At the HSE06 level, Cd₃S₂Te in No. 156 ((0001) plane strained biaxially by -1%) shows a calculated smallest direct gap of 0.508 eV.
According to PBE, a free-standing 2D crystal of HfZrSe₄ has an ionization potential of 5.6 eV.
Experimentally, GaSe (R3m) has a band gap of 2.0 eV. According to PBEsol+D3(BJ), gamma-GaSe in R3m has a calculated band gap of 0.7 eV.
At the TPSS level, ZrSiC₂ in No. 8 shows a mean electron mass of 0.64 electron masses.
At the r²SCAN level, HfRu2NiSi4 in Pm (+1% uniaxial strain along [001]) shows a volume of 14 Å³ per atom.
At the rev-vdW-DF2 level, Pb₇GeO₈ in No. 8 (+2% biaxial strain in (001), no Poisson relaxation) shows an energy relative to the unstrained cell of 3.943 meV/atom and a mean in-plane stress, positive in tension of 1.928 GPa.
At the PBE level, Al₄HfZrC₅ in No. 160 shows a lattice constant a of 3.341 Å, a lattice constant c of 41.06 Å, a density of 5.494 g/cm³, a mean distance to the nearest neighbour of 2.092 Å, a shortest distance from Al to its first shell of neighbours of 1.949 Å and a longest distance from Al to its first shell of neighbours of 2.192 Å.
At the PBE+D3(BJ) level, SnGeSiN4 in Pm (-0.5% uniaxial strain along [100]) shows a mean electron mass of 0.30 electron masses.
According to PBE, Ge5Si7 in P3m1 has a lattice constant a of 3.930 Å, a lattice constant c of 19.48 Å, a density of 3.568 g/cm³, a mean distance to the nearest neighbour of 2.401 Å, a shortest distance from Si to its first shell of neighbours of 2.380 Å and a longest distance from Si to its first shell of neighbours of 2.437 Å.
According to PET-OMAD-S (machine-learned potential), YScInN₃ in No. 107 has a lowest optical phonon at the zone centre (negative if imaginary) of 111.9 cm⁻¹.
At the LDA level, BaSrPb₂O₆ in No. 51 (Pmma atomic arrangement with 33% mixed pairs) shows an energy of formation of -2.1 eV per atom.
At the PBE level, ZrNiAs in No. 62 shows an energy of formation of -0.9 eV per atom.
At the r²SCAN level, BaAlSi in No. 187 ((0001) plane strained biaxially by -1%) (remark: without LO-TO splitting) shows a top optical phonon of 435 cm⁻¹.
According to rigid-ion Morse (force field), Sc₂Sn₂O₇ in No. 227 (pressurized to 12 GPa) has a volume of 11 Å³ per atom.
Experiment gives unstrained TiO2 (rutile, P42/mnm) a highest zone-centre phonon of 826 cm⁻¹ (B2g, highest Raman-active mode). At the PBE level, titanium dioxide in No. 180 ((101̄0) plane strained biaxially by +1%) (remark: without LO-TO splitting) shows a top optical phonon of 950 cm⁻¹.
According to PBEsol, KCr₃O₈ in No. 12 (+2% uniaxial deformation along [001], cell otherwise fixed) has a net moment of 0.2 μB per atom.
At the PBE level, PtGe4STe4 in Cm (remark: doubtful) shows a density of states within about 0.2 eV of the Fermi level of 0.160 states/eV per atom.
According to MACE-MPA-0 (machine-learned potential), BaPbZr2O6 in I4mm (-0.5% uniaxial strain along [100]) has a volume of 15 Å³ per atom.
At the PBEsol level, Hg7S4Se3 in R3m shows an energy of formation of -0.2 eV per atom.
According to PBEsol, Ba₂BiTaO₆ in No. 148 ((0001) plane strained biaxially by -0.8%) has a lowest optical phonon at the zone centre (negative if imaginary) of -39.63 cm⁻¹.
At the PBEsol level, InGaPAs in No. 8 shows a volume of 24 Å³ per atom.
Experiment gives AlSb (F-43m) a smallest direct gap of 2.22 eV (single crystal, 300 K, p-type, electroreflectance). At the AM05 level, wurtzite aluminum antimonide ((0001) plane strained biaxially by +1.5%) shows a calculated smallest direct gap of 0.775 eV.
In the lab, unstrained ZnS (4-layer polytype, P63mc) shows a volume of 19.81 Å³/atom (diffraction). At the PBE level, 4H-zinc sulfide in No. 186 ((0001) plane strained biaxially by +2.4%) shows a volume of 21 Å³ per atom.
According to SevenNet-0 (machine-learned potential), Sc₄YN₅ in No. 71 has a bulk modulus of 196 GPa.
According to PBE, Co₂Pt₂PdNi in No. 12 (+1% biaxial strain in (001), no Poisson relaxation) has a mean distance to the nearest neighbour of 2.641 Å, a shortest distance from Pt to its first shell of neighbours of 2.636 Å and a longest distance from Pt to its first shell of neighbours of 2.716 Å.
According to PBE, L12 LaPb3 in Pm-3m (remark: doubtful: the k-mesh, or the interpolation on it, may be too coarse) has a density of states within about 0.2 eV of the Fermi level of 0.697 states/eV per atom and a mean Fermi velocity of 4.969 10⁵ m/s.
At the PBE+D3(BJ) level, Hf₂ZrTiS₈ in No. 10 (+1.12% shear, axes [010] and [001]) shows a mean distance to the nearest neighbour of 2.497 Å, a shortest distance from S to its first shell of neighbours of 2.447 Å and a longest distance from S to its first shell of neighbours of 2.544 Å.
According to HSE06, Sc₂InGaSe₆ in No. 146 (+3% biaxial strain in (0001), no Poisson relaxation) has a calculated band gap of 1.4 eV.
According to PBE0@PBE, C₇Si in No. 156 has a calculated band gap of 2.9 eV.
According to PBE, EuBaHfTiO₆ in No. 216 (-3% biaxial strain in (001), no Poisson relaxation) has a mean distance to the nearest neighbour of 2.120 Å, a shortest distance from O to its first shell of neighbours of 1.922 Å and a longest distance from O to its first shell of neighbours of 2.073 Å.
According to PBE, ZnNiB in No. 31 has a volume of 11 Å³ per atom.
According to PBE, Mo₂S₃Te in No. 46 (constrained to the Sn₂S₃Te lattice) has a mean distance to the nearest neighbour of 2.450 Å and a mean distance from the Mo site to its 6 nearest neighbours of 2.609 Å.